Within HSE06, B1 yttrium nitride is found to have a harmonic mean of the directional hole effective masses of 0.373 m_e.
Ta2Mo3CrN6 (C2/m) was studied in PBEsol, where its computed E$_{gap}$ equals 0.00 eV.
Within PBEsol, Co substituting for Ru in Mg3Ru2Ga3 (P-62m) (1 in 6) is found to have a mean density of states in a window of roughly ±0.4 eV centred on E$_{F}$ of 0.503 states/eV per atom.
Within rVV10, a 2D slab of Zr$_{2}$S$_{3}$Se (Pmn2$_{1}$, No. 31) (1 ML) is found to have a cleavage energy of 0.35 J/m^2.
AgAu$_{3}$Al$_{2}$ (Amm2, No. 38) was studied in PBEsol, where its average bond length from Ag to its 14 closest atoms equals 2.952 Å.
Fe$_{2}$Co$_{3}$Ni$_{2}$ (100) (C2/m, No. 12) (t$_{film}$ = 11.5 Å) was studied in TM, where its total magnetic moment per atom equals 1.74 μB/atom.
Neutral antisite Se on the Ga sublattice (SeGa) in In$_{2}$GaTe$_{2}$Se (I4mm, No. 107) (30-atom supercell, elemental reference states) was studied in PET-OMAD-S (machine-learned potential), where its formation enthalpy equals 0.59 eV.
Within r2SCAN+SOC, Sc$_{3}$Ru$_{2}$Ir (10$\bar{1}$0) (P$\bar{3}$m1, No. 164) (t$_{film}$ = 7.8 Å) is found to have a mean density of states in a window of roughly ±0.2 eV centred on E$_{F}$ of 0.597 states/eV per atom.
Ga$_{3}$AlSb$_{4}$ (C222$_{1}$, No. 20) was studied in PBEsol, where its computed widest gap in the density of states around E$_{F}$ equals 0.313 eV and its computed highest occupied to lowest unoccupied eigenvalue gap equals 0.313 eV.
Neutral antisite Au on the Zr sublattice (AuZr) in Zr$_{3}$RhNiAuZn$_{3}$ (P3, No. 143) (27 atoms/cell) was studied in WC, where its mean density of states in a window of roughly ±0.4 eV centred on E$_{F}$ equals 0.631 states/eV per atom.
A neutral missing Y atom (VY) in SrMg$_{9}$Y$_{2}$ (R$\bar{3}$m, No. 166) (48 atoms/cell) was studied in LDA, where its mean density of states in a window of roughly ±0.4 eV centred on E$_{F}$ equals 0.822 states/eV per atom.
Yb3AgHg2Ge3 (Amm2) was studied in PBEsol, where its incompressibility equals 73 GPa.
Hf$_{2}$Co$_{2}$Pt$_{2}$ZnAl (P$\bar{4}$m2, No. 115) was studied in r²SCAN, where its mean density of states in a window of roughly ±0.4 eV centred on E$_{F}$ equals 0.246 states/eV per atom, its spin polarization near E$_{F}$ equals 85.34 % and its largest atomic spin magnetic moment equals 1.537 Bohr magnetons.
The (100) surface of CsKS (P4/nmm) (7.6 Å film) was studied in PBEsol, where its IP equals 2.86 eV.
A 2D slab of Ca$_{2}$PbBr$_{6}$ was studied in HSEsol, where its IP equals 7.75 eV.
A neutral missing Bi atom (VBi) (site 1 of 2) in SrBi$_{2}$SnO$_{6}$ (R3, No. 146) (30 atoms/cell) was studied in r²SCAN (remark: doubtful: two programs disagree under PBEsol), where its total spin moment per cell equals 1 Bohr magnetons.
Within TASK, Y$_{2}$Sc$_{4}$Ge$_{3}$O$_{2}$ (I4/mmm, No. 139) is found to have a mean density of states in a window of roughly ±0.4 eV centred on E$_{F}$ of 0.451 states/eV per atom.
Ta$_{2}$Cr$_{2}$O$_{11}$ (R$\bar{3}$m, No. 166) was studied in rVV10 (remark: doubtful), where its conduction-band effective mass equals 1.27 m_e.
Within M08-HX, In$_{7}$AlP$_{4}$As$_{4}$ (Cmm2, No. 35) is found to have a computed widest gap in the density of states around E$_{F}$ of 3.289 eV and a computed highest occupied to lowest unoccupied eigenvalue gap of 3.289 eV.
The (001) surface of Ag2Cu7 (Immm) (12.5 Å film) was studied in PBEsol (remark: doubtful), where its mean density of states in a window of roughly ±0.2 eV centred on E$_{F}$ equals 0.334 states/eV per atom.
A 2D slab of plutonium triiodide (PuI$_{3}$) (Cmcm, No. 63) (1 ML) was studied in r2SCAN+D3(BJ), where its ΔH$_{f}$ equals -1.64 eV/atom.
Experiment gives Mg2C3 (C2/m) a bulk modulus of 103 GPa (powder, X-ray diffraction in a diamond anvil cell). alpha-magnesium sesquicarbide was studied in PBEsol, where its incompressibility equals 93 GPa.
Within PBEsol, NbWMo$_{2}$ (100) (Immm, No. 71) (t$_{film}$ = 6.3 Å) is found to have a mean density of states in a window of roughly ±0.2 eV centred on E$_{F}$ of 1.056 states/eV per atom.
Within r²SCAN, neutral antisite In on the Ga sublattice (InGa) (site 3 of 3) in In$_{2}$Ga$_{3}$N$_{5}$ (Cm, No. 8) (30 atoms/cell) is found to have an average outward movement of the atoms coordinating the defect site of 0.153 Å and a largest host-atom relaxation distance of 0.173 Å.
Within HISS, LaZn$_{4}$ (110) (Cmcm, No. 63) (t$_{film}$ = 21.3 Å) is found to have a work function Φ of 3.58 eV.
Within r²SCAN, neutral antisite Si on the Ni sublattice (SiNi) in Ti$_{2}$CoNi$_{2}$Si$_{4}$ (P$\bar{3}$m1, No. 164) (36-atom supercell, elemental reference states) is found to have a formation enthalpy of 1.91 eV.
Zr$_{2}$CoGe (001) (P2$_{1}$/m, No. 11) (t$_{film}$ = 20.6 Å) was studied in vdW-DF-cx, where its mean density of states in a window of roughly ±0.2 eV centred on E$_{F}$ equals 0.933 states/eV per atom.
Ca$_{8}$Rh (111) (Fm$\bar{3}$m, No. 225) (t$_{film}$ = 6.4 Å) was studied in PBEsol, where its computed E$_{gap}$ equals 0.00 eV.
Within PBEsol, Sn$_{3}$GeSi$_{2}$ (Cm, No. 8) is found to have a volume per atom of 27.2 A^3/atom.
Within OFR2, ScAgAs$_{2}$ (P4/nmm, No. 129) (remark: doubtful: it includes the strain energy of another functional's geometry) is found to have a ΔH$_{f}$ of -0.66 eV/atom.
Sc$_{2}$Hf$_{2}$N$_{3}$ (110) (C2/m, No. 12) (t$_{film}$ = 9.1 Å) was studied in HISS, where its work function Φ equals 3.52 eV.
Ti$_{2}$VSi$_{3}$ (010) (Amm2, No. 38) (t$_{film}$ = 5.6 Å) was studied in TASK, where its work function Φ equals 4.27 eV.